At the DFT (r2SCAN) level, Mn₂SrSi₂O₈ (space group No. 1) shows a magnetic moment per atom of 0.61 μ_B/atom. At the r2SCAN+rVV10 level, PbSi3C3Sn (space group P3m1) shows a N(E) within ~0.2 eV of EF of 0.182 states/eV per atom. According to PET-OMAD-S (machine-learned potential), ordered Hg₀.₅Mg₀.₅S (space group No. 123) has a softest optical mode frequency at q = 0 (negative if unstable) of 66.32 cm^-1. At the PBE+D3(BJ) level, ZrSe₂ (space group No. 164) shows a cell length a of 3.733 Å, a length of lattice vector c of 6.018 Å, a ρ_calc of 5.696 g/cm^3, an avg. NN distance rNN of 2.682 Å, a minimum distance from Zr to its nearest neighbors of 2.682 Å and a longest Zr bond length in the first coordination shell of 2.682 Å. In the lab, it shows a = 3.8, c = 6.19 Å (CdI2 type (C6)) and a density of 5.48 g/cm³ (hexagonal). At the MACE-MPA-0 (machine-learned potential) level, CoNi3Si4 (space group R3) (-2% biaxial strain in the (0001) plane) shows an average volume per atom of 10.8 Å³/atom. According to PET-MAD-S 1.6 (machine-learned potential), Ga3PAsSb (space group Imm2) (+2.4% uniaxial strain along [001]) has an average volume per atom of 24.0 Å³/atom. At the SevenNet-l3i5 (machine-learned potential) level, ThB₁₂ (space group No. 225) shows an average volume per atom of 8.4 Å³/atom. According to PET-MAD-S 1.6 (machine-learned potential), B₅N₃Sb₂ (space group No. 160) has an average volume per atom of 10.9 Å³/atom. At the HSE06@PBE level, ZnCd₂Te₃ (space group No. 119) (1 GPa) shows a calculated minimum direct band gap of 1.698 eV. At the LAK level, SnTiSr₂O₆ (space group No. 225) shows a calculated minimum direct band gap of 3.621 eV. At the HSE06@PBE level, an ultrathin sheet of Hf₃S₅Te shows an EA of 4.54 eV. According to PBEsol+D3, SiO₂ (space group No. 19) ((100) plane strained biaxially by +1.5%) has a calculated bandgap of 6.12 eV. Experiment gives unstrained SiO2 (phase not stated) a band gap of 9.0 eV (indirect). According to DFT-PBEsol, Mg2ZnSe2Te (space group Immm) has a ρ_calc of 5.184 g/cm^3, an avg. NN distance rNN of 2.716 Å, a cell length a of 3.945 Å, a b lattice parameter of 5.466 Å, a length of lattice vector c of 11.87 Å and an average Mg-site bond length (6 nearest neighbors) of 2.795 Å. At the PET-OMAD-S (machine-learned potential) level, InAgRb₂Br₆ (space group No. 225) shows an incompressibility of 27 GPa. At the DFT (r2SCAN) level, an ultrathin sheet of WTe₂ shows a VBM depth below vacuum of 4.87 eV. At the DFT-PBE level, an ultrathin sheet of BiSnSbTe₄ (uniaxial ΔL/L0 = +1% along the in-plane direction orthogonal to a shortest lattice vector) shows an EA of 4.45 eV. At the SevenNet-0 (machine-learned potential) level, Sr2CeWS6 (space group P4/mmm) (at 4 GPa) shows an average volume per atom of 24.2 Å³/atom. According to DFT-PBEsol, PdCdSi (space group Fmmm) (at 1.5 GPa) has a longest Pd bond length in the first coordination shell of 2.740 Å and a volume change of -1.191 %. According to DFT-PBEsol, SnZnO₂ (space group No. 6) has an average volume per atom of 15.8 Å³/atom. At the DFT-PBE level, InN ((0001) in-plane biaxial strain of +2.4%, no out-of-plane cell relaxation) shows a strain energy of 15.41 meV/atom and a mean in-plane stress σ∥ (positive = tensile) of 6.260 GPa. According to DFT-PBEsol, Al₃In₃N₂As₄ (space group No. 156) (fixed In₃Al₃N₂P₄ cell) has a N(E) within ~0.4 eV of EF of 0.110 states/eV per atom. At the DFT-PBEsol level, Zn₂Hf (space group No. 227) (fixed HfCo₂ cell) shows an avg. NN distance rNN of 2.531 Å and an average Zn-site bond length (6 nearest neighbors) of 2.394 Å. At the MS2 level, A15 GaNb₃ shows a calculated bandgap of 0.00 eV. In the lab, it shows a band gap of 0 eV (a metal, no gap). At the PBEsol+D3 level, zinc-blende BP (remark: without LO-TO splitting) shows a highest phonon wavenumber at q = 0 (without LO–TO splitting) of 835 cm^-1. Measurements on it find a highest zone-centre phonon of 794 cm⁻¹ (zinc blende, 300 K, Raman scattering). At the PBE0@PBE level, an ultrathin sheet of ZrHf₂Se₆ shows a VBM depth below vacuum of 6.24 eV. According to rigid-ion Morse (force field), Zn₃Mg₄O₇ (space group No. 160) has an average volume per atom of 9.3 Å³/atom. According to DFT-PBEsol, CoNi2Al3 (space group P4/mmm) has a cell length a of 2.857 Å, a length of lattice vector c of 17.12 Å, a ρ_calc of 6.112 g/cm^3, an avg. NN distance rNN of 2.468 Å, a minimum distance from Al to its nearest neighbors of 2.454 Å and a longest Al bond length in the first coordination shell of 2.884 Å. At the DFT-PBEsol level, hexagonal close-packed Ni ((11-20) plane strained biaxially by -2.4%) shows a cell length a of 2.419 Å, a length of lattice vector c of 3.918 Å, a ρ_calc of 9.578 g/cm^3, an avg. NN distance rNN of 2.411 Å, a minimum distance from Ni to its nearest neighbors of 2.411 Å and a longest Ni bond length in the first coordination shell of 2.512 Å. Experiment gives unstrained Ni (α) a density of 8.9 g/cm³ (293 K). Experiment gives unstrained Ni (α, hcp, P63/mmc) a = 2.49 Å. At the DFT (r2SCAN) level, Ag₄Cr₃LiO₈ (space group No. 166) shows a magnetic moment per atom of 0.44 μ_B/atom. At the DFT-PBE level, marcasite FeS2 (space group Pnnm) shows a ρ_calc of 4.855 g/cm^3, an avg. NN distance rNN of 2.234 Å, a cell length a of 4.450 Å, a b lattice parameter of 5.425 Å, a length of lattice vector c of 3.399 Å and an average S-site bond length (4 nearest neighbors) of 2.252 Å. As measured, it has a density of 4.9 g/cm³ (marcasite) and a = 4.445, b = 5.425, c = 3.386 Å (diffraction, on the paper's own axes). According to DFT-PBEsol, NbP (space group No. 109) (remark: without LO-TO splitting) has a highest phonon wavenumber at q = 0 (without LO–TO splitting) of 391 cm^-1. Measurements on it find a highest zone-centre phonon of 389.2 cm⁻¹ (non-centrosymmetric body-centred tetragonal (NbAs type), single crystal, 300 K, polarized micro-Raman). According to PET-OMat-S (machine-learned potential), 2H-SiC (space group No. 186) has an average volume per atom of 10.5 Å³/atom. Measurements on it find a volume of 10.34 Å³/atom (diffraction).